monoclinic Sr2AgSc2Ge2VO12 in C2/c by r2SCAN → magnetization M 0.00 μB per atom
alpha-SrCN2 in Pnma by r²SCAN+rVV10 → mean atomic volume 16.4 Å³/atom [measured: SrCN2 (R-3m): volume 17.12 Å³/atom (293 K, diffraction)]
TiTaRe2 in R-3m, (01-15) surface by r2SCAN → electron work function 4.48 eV
YbBO3 in C2/c by r2SCAN → E_form -3.15 eV per atom
cubic InNiMgSc in F-43m by HSE06 → E_form -0.30 eV per atom
Sr2Ir3O8 in C2/m, (31-1) surface by r2SCAN → surface energy γ 1.07 J/m^2
tetragonal RuLa3N5 in I4/mcm, (111)-oriented surface by r²SCAN+rVV10 → electron work function 2.81 eV
triclinic ordered Hf0.75Ti0.25O2 in P-1 by r2SCAN → mean atomic volume 11.1 Å³/atom